DFT results

Task: estimate the DFT (LDA) result for the (11-20) surface of Mg2STe (space group P3m1) (8.6 Å film).
Answer: electron affinity 3.29 eV

Q: What does DFT (r2SCAN) give for the barium hydride(100) surface (space group Pnma) (16.6 Å thick film)?
A: The electron affinity is 1.74 eV.

Task: estimate the DFT-PBE result for the ordered Cd0.5Zn0.5S0.5Se0.5(11-20) surface (space group P3m1) (4.1 Å thick film).
Answer: electron affinity 3.61 eV

Task: estimate the PBE+D3(BJ) result for a free-standing 2D crystal of α-stannous oxide (1L).
Answer: electron affinity 2.36 eV
When SnO (P4/nmm) is measured, the electron affinity is 3.8 eV (printed film about 4 nm thick, UPS).

Task: estimate the PBEsol+D3(BJ) result for the (11-20) surface of wurtzite CdTe (space group P63mc) (11.6 Å film).
Answer: electron affinity 3.67 eV
In the lab, CdTe (F-43m) shows an electron affinity of 4.28 eV.

Q: What does DFT (r2SCAN) give for a free-standing 2D crystal of AlBN2?
A: The electron affinity is 1.63 eV.

Q: What does DFT-PBE give for the ordered Sn0.5Ge0.5O2(100) surface (space group P-421m) (6.9 Å thick film)?
A: The electron affinity is 6.16 eV.

Task: estimate the DFT-PBEsol result for a sheet of Bi2InSbS2Te4 (remark: doubtful).
Answer: electron affinity 4.46 eV

Q: What does HSE06@PBE give for the ordered Si0.5Ge0.5(010) surface (space group Pmm2) (5.9 Å thick hydrogen-passivated film)?
A: The electron affinity is 2.89 eV.

Q: What does DFT-PBE give for the ferroelectric lithium tantalate(11-20) surface (5.1 Å thick film)?
A: The electron affinity is 2.50 eV.

Task: estimate the TPSS result for the (111) surface of Sr2FeH6 (space group Fm-3m) (12.9 Å film) (remark: doubtful).
Answer: electron affinity 0.84 eV

Q: What does optB86b-vdW give for a free-standing 2D crystal of BiSbSe2Te (space group C2/m) (thickness of 2 layers)?
A: The electron affinity is 4.90 eV.